First-principles data

According to PBEsol, CoNi₄Al₅ (space group P4/mmm, #123) has a density of states within about 0.2 eV of the Fermi level of 0.465 states/eV per atom, a shear modulus (Hill average) of 78.83 GPa, a Young's modulus (Hill average) of 206.0 GPa, an elastic constant C11 of 227.6 GPa, an elastic constant C12 of 151.4 GPa and an elastic constant C13 of 154.9 GPa.

At the rVV10 level, ZrTiSe₄Br₄ (space group C2, #5) shows a computed band gap of 0.76 eV.

According to r2SCAN, CsRbOsO4 (space group I-4) has a volume of 26.9 Å³/atom.

At the PET-OMAD-S (machine-learned potential) level, A15 Ti₃Pt shows a volume of 15.4 Å³/atom. Experimentally, it has a volume of 15.91 Å³/atom (diffraction).

According to BEEF-vdW, ZrTi2SSe5 (space group Cm) has a density of states within about 0.4 eV of the Fermi level of 0.323 states/eV per atom.

At the LDA level, ZrRuZnIn (space group F-43m) (remark: doubtful: it includes the strain energy of another functional's geometry) shows a formation energy of -0.22 eV/atom.

According to PBEsol, YCu₂GeP (space group I4mm, #107) (remark: without LO-TO splitting) has a highest zone-center phonon frequency of 334 cm-1.

At the vdW-DF2 level, In₄AlSb₅ (space group I4̄m2, #119) (+2.25% shear strain between [110] and [001]) (remark: without LO-TO splitting) shows a highest zone-center phonon frequency of 269 cm-1.

According to r2SCAN, Sc2HfP2 (space group Immm) (remark: without LO-TO splitting) has a highest zone-center phonon frequency of 386 cm-1.

At the PBEsol level, Ti2RuMoC4 (space group P2/m) shows a formation energy of -0.30 eV/atom.

At the r2SCAN level, GaAlNAs (space group R3m, #160) (on the lattice of GaAlNP) (remark: without LO-TO splitting) shows a highest zone-center phonon frequency of 731 cm-1.

According to PET-OMAD-S (machine-learned potential), Ti₂NbN₃ (space group I4/mmm, #139) (remark: without LO-TO splitting) has a highest zone-center phonon frequency of 593 cm-1.

At the HSE06 level, Ir₄S₃OCl₄ (space group P3m1, #156) shows a computed band gap of 2.41 eV.

At the PBEsol level, Cd₂SSe (space group I4̄2d, #122) shows a volume of 26.3 Å³/atom.

At the LDA level, CdHg3Te4 (space group I-42m) (at 2 GPa) shows a volume of 32.5 Å³/atom.

At the r2SCAN level, Fr₂Rb₂Ag₄TeSe₃ (space group Cm, #8) shows a computed band gap of 0.38 eV.